DFT results

With r2SCAN, we obtain for AgAuCuSbTe4 in P222 a calculated E_gap of 0.0 eV. Calculations on Al2BAs3 in I-4m2 (+0.75% biaxial strain in the (001) plane) with HSE06 yield a calculated E_gap of 1.6 eV. Calculations on ZnAl2S4 in P-42m with DD-RSH-CAM yield a calculated E_gap of 4.6 eV. As measured, ZnAl2S4 (Fd-3m) has a band gap of 3.5 eV (single crystal, 300 K, optical absorption edge). With r2SCAN, we obtain for Mg3Hg2Se5 in R3m (lattice parameters set to Cd3Hg2Se5 values) a calculated E_gap of 0.7 eV. With vdW-DF3-opt2, we obtain for InNiSb in F-43m a calculated E_gap of 0.0 eV. With LDA, we obtain for WSTe in P-3m1 ((0001) in-plane biaxial strain of +2.4%) (remark: doubtful: the gap is so narrow that the bands may be crossed or inverted) a calculated E_gap of 0.1 eV. With N12-SX, we obtain for RbPtO6I in P312 (+1.6% biaxial strain in the (11-20) plane, other dimensions held) a calculated E_gap of 3.8 eV. With r2SCAN, we obtain for CaCdAl8O14 in C2 a calculated E_gap of 4.1 eV. Calculations on TiZrTaSe6 in P3m1 with HSE12 yield a calculated E_gap of 0.0 eV. With PBEsol+SOC, we obtain for TbRu2B2 in I4/mmm (under uniaxial strain of -0.5% in the [110] direction) a calculated E_gap of 0.0 eV. With r2SCAN, we obtain for Ca3Sr3As4P2 in P-62m (remark: doubtful: the gap is so narrow that the bands may be crossed or inverted) a calculated E_gap of 0.1 eV. With HSE06, we obtain for InRh2Si in P4/mmm (on the lattice of MgRh2Si) a calculated E_gap of 0.0 eV.